{"compound": "MgGeO3", "space_group": "I4/mcm", "system": "at 7.5 GPa", "method": "SevenNet-l3i5 (machine-learned potential)", "volume per atom [Å³ per atom]": 10, "experimental value": "MgGeO3 (C2/c) at ambient pressure: volume 10.88 Å³/atom (293 K, diffraction)"}
{"compound": "InGaAl2P3As", "space_group": "Pmm2", "method": "PBE", "volume per atom [Å³ per atom]": 23}